Calculated properties

When Ni9PtFe2 in No. 123 is calculated with EAM (force field), the elastic stiffness c44 is 116.6 GPa, the ν_VRH is 0.323, the polycrystalline longitudinal elastic wave velocity v_l is 5.111 km/s, the v_t (polycrystal) is 2.614 km/s and the elastic Debye temperature θ_D is 390.2 K.

We ran DFT (PBE) on L12 Ni3Mn in Pm-3m and found that its volume is 11.5 Å³/atom. Experiment gives Ni3Mn (Pm-3m) a volume of 11.60 Å³/atom (diffraction).

When Bi2W3Sc3 in No. 38 (at 2 GPa) is calculated with DFT-LDA, the volume is 19.5 Å³/atom.

We ran DFT (PBE) on TiYSO6 in No. 149 (on the lattice of LaTiSO6) and found that its average nearest-neighbour interatomic distance is 1.904 Å and its average distance from the Y site to its 6 nearest neighbors is 2.400 Å.

When LiHS in No. 26 is calculated with AM05, the relative total energy (Pcca phase taken as zero) is -0.040 meV per atom.

When ZnBaCO3F2 in No. 176 is calculated with DFT (PBEsol), the unit cell dimension a is 4.837 Å, the lattice parameter c is 9.773 Å, the crystal density is 5.043 g/cm3, the average nearest-neighbour interatomic distance is 1.753 Å, the minimum first-shell coordination distance d_min of Zn is 2.013 Å and the d_max from Zn to its first coordination shell is 2.015 Å. Experimentally, it has a = 4.852, c = 9.854 Å (diffraction).

When SiO2 in No. 60 (on the lattice of GeO2) is calculated with DFT (PBEsol), the softest optical mode frequency at q = 0 (negative if unstable) is 187.4 cm-1, the direction-averaged optical dielectric constant is 3.962 and the long-wavelength index of refraction (isotropic average) is 1.991. When unstrained SiO2 (amorphous) is measured, the electronic permittivity is 2.15 (high-frequency dielectric constant). When unstrained SiO2 (cristobalite) is measured, the refractive index is 1.487 (at 589 nm).

We ran DFT-LDA on ordered In0.125Ga0.875Se0.875S0.125 in No. 156 (+0.75% shear strain between [1-100] and [0001]) and found that its hole effective mass (harmonic mean over directions) is 0.240 m₀.

When Co in No. 229 is calculated with r2SCAN meta-GGA, the magnetic moment per atom is 1.90 μ_B/atom. Experiment gives it a saturation moment per atom of 1.41 μB (bcc).

We ran PET-OMat-S (machine-learned potential) on BiRu2LaO6 in No. 155 (remark: without LO-TO splitting) and found that its top zone-centre optical mode is 545 cm-1.

When ordered SnZr0.5Hf0.5O3 in No. 123 is calculated with HSEsol, the calculated band gap E_g is 2.62 eV.

When CdPbSeTe in Pmm2 is calculated with r2SCAN meta-GGA, the softest optical mode frequency at q = 0 (negative if unstable) is 24.70 cm-1.

When IrPt3Si4 in No. 6 is calculated with rSCAN, the D(E) averaged from about 0.2 eV below to about 0.2 eV above E_F is 0.228 states/eV per atom.

We ran DFT (PBE) on TiWTa4C6 in No. 12 (+2.4% biaxial strain in the (100) plane) and found that its volume is 11.3 Å³/atom.

When In3B5N8 in No. 156 is calculated with PBE+D3(BJ), the volume is 11.4 Å³/atom.

We ran DFT (PBE) on Co2Si in No. 225 and found that its D(E) averaged from about 0.2 eV below to about 0.2 eV above E_F is 1.400 states/eV per atom, its mean magnitude of the group velocity on the Fermi surface is 2.992 10⁵ m/s, its DOS spin polarization near E_F is -41.43 %, its G_Hill is 45.07 GPa, its VRH-averaged elastic modulus E is 125.1 GPa and its elastic stiffness c11 is 280.0 GPa. When Co2Si (Pnma) is measured, the Young's modulus is 150 GPa.

We ran DFT (PBE) on TlSr in No. 221 and found that its D(E) averaged from about 0.2 eV below to about 0.2 eV above E_F is 0.611 states/eV per atom, its mean magnitude of the group velocity on the Fermi surface is 7.547 10⁵ m/s, its direction-averaged Drude plasma frequency is 5.391 eV and its ⟨ρλ⟩ (orientational average) is 13.85 10⁻¹⁶ Ω m².

When zinc-blende AlP in F-43m is calculated with LAK, the calculated band gap E_g is 2.40 eV. In the lab, AlP (F-43m) shows a band gap of 2.45 eV (300 K).

When ordered PbS0.5Se0.25Te0.25 in No. 25 (at 4 GPa) is calculated with DFT-LDA, the calculated band gap E_g is 0.00 eV.

When ordered W0.5Mo0.5S2 in No. 51 (at 3 GPa) is calculated with GFN1-xTB (tight binding), the volume is 16.5 Å³/atom.

We ran DFT (PBEsol) on ilmenite-type NbLiO3 in No. 148 and found that its volume is 11.0 Å³/atom. In experiments on NbLiO3 (R-3), the volume is 11.26 Å³/atom (diffraction).

When LuNaO2 in No. 166 is calculated with DFT (PBE), the crystal density is 7.064 g/cm3, the average nearest-neighbour interatomic distance is 2.323 Å, the unit cell dimension a is 3.347 Å, the lattice parameter c is 16.71 Å and the average distance from the O site to its 6 nearest neighbors is 2.389 Å. Experiment gives it a = 3.32, c = 16.52 Å (α-NaFeO2 type).

We ran DFT (PBE) on BiVO4 in P2/m and found that its volume is 13.3 Å³/atom. In experiments on BiVO4 (Pbcn), the volume is 13.51 Å³/atom (diffraction).

When BiSb3Te6 in R3m (-4.5% biaxial strain in the (0001) plane) is calculated with PBE+D3(BJ), the volume is 30.5 Å³/atom.